AlF5H2K2O (space group Cmcm), cobalt-on-aluminum substitution (Co(Al)), 1/4 substitution by HSE06 → theoretical widest gap near the Fermi level 4.000 eV, theoretical gap between filled and empty levels 4.000 eV, net spin moment of the cell 4 μB, largest spin moment on one atom 3.285 μB
CdHgTe2 (space group P3m1), antimony-on-mercury substitution (Sb(Hg)), 1/9 substitution by optB86b-vdW → theoretical widest gap near the Fermi level 0.329 eV, theoretical gap between filled and empty levels 0.000 eV
Ge3Hf3N8 (space group C2) by DD-RSH-CAM → theoretical widest gap near the Fermi level 3.311 eV, theoretical gap between filled and empty levels 3.311 eV
bixbyite O3Y2, gold-on-yttrium substitution (Au(Y)) (site 1 of 2), 1/16 substitution by LDA → theoretical widest gap near the Fermi level 1.940 eV, theoretical gap between filled and empty levels 0.481 eV; vs experiment: undoped O3Y2 (cubic, Ia-3): band gap 5.6 eV
Mo3Se4Te4W, neutral molybdenum antisite on the selenium site (Mo(Se)) (site 3 of 4) in a sheet, supercell of 72 atoms by HSEsol (remark: doubtful) → theoretical widest gap near the Fermi level 1.136 eV, theoretical gap between filled and empty levels 1.136 eV
Bi6WO12 (space group R-3) by HLE17 → theoretical widest gap near the Fermi level 2.615 eV, theoretical gap between filled and empty levels 2.615 eV
Cl2PdSe6 (space group P21/c), antimony-on-selenium substitution (Sb(Se)) (site 1 of 3), 1/24 substitution by HSE06 → theoretical widest gap near the Fermi level 1.268 eV, theoretical gap between filled and empty levels 1.268 eV, net spin moment of the cell 1 μB, largest spin moment on one atom 0.542 μB
Al3AsGaP3 (space group Amm2), neutral arsenic antisite on the aluminum site (As(Al)) (next to 4 P), supercell of 32 atoms by HSE06 → theoretical widest gap near the Fermi level 0.635 eV, theoretical gap between filled and empty levels 0.635 eV
FrI4Tl3 (space group Cmmm) by r²SCAN+rVV10 → theoretical widest gap near the Fermi level 2.677 eV, theoretical gap between filled and empty levels 2.677 eV
S3Sc2 (space group Fddd) by HISS → theoretical widest gap near the Fermi level 2.490 eV, theoretical gap between filled and empty levels 2.490 eV; vs experiment: band gap 2.53 eV (powder, diffuse reflection spectroscopy)
Ba3O9W2 (space group R-3c) by r²SCANh → theoretical widest gap near the Fermi level 4.825 eV, theoretical gap between filled and empty levels 4.825 eV
KAgF4 (space group I4/mcm) by HSE06 → theoretical widest gap near the Fermi level 4.161 eV, theoretical gap between filled and empty levels 3.932 eV
F7HK2Ti (space group P21/m), bismuth-on-titanium substitution (Bi(Ti)), 1/4 substitution by BEEF-vdW → theoretical widest gap near the Fermi level 2.575 eV, theoretical gap between filled and empty levels 0.462 eV
IS8Se18 (space group C2), intermediate pair configuration by rVV10 → theoretical widest gap near the Fermi level 0.467 eV, theoretical gap between filled and empty levels 0.000 eV
Ge3O8Ti (space group Pmmm), antimony-on-titanium substitution (Sb(Ti)), 1/4 substitution by HSE06 → theoretical widest gap near the Fermi level 2.077 eV, theoretical gap between filled and empty levels 1.414 eV, net spin moment of the cell 1 μB, largest spin moment on one atom 0.506 μB
CdP2 (space group Pna21), Ir substituting for Cd, 1 in 16 by HSE06 → theoretical widest gap near the Fermi level 0.742 eV, theoretical gap between filled and empty levels 0.000 eV; vs experiment: undoped CdP2 (phase not stated): band gap 2.02 eV